Formula & Space group & Method & Heat of formation [eV atom⁻¹] & experimental value \\
\hline
YGa2 & P6/mmm, hexagonal & r2SCAN & -0.77 & formation enthalpy = -204.3 kJ/mol (powder, high-temperature direct synthesis calorimetry) \\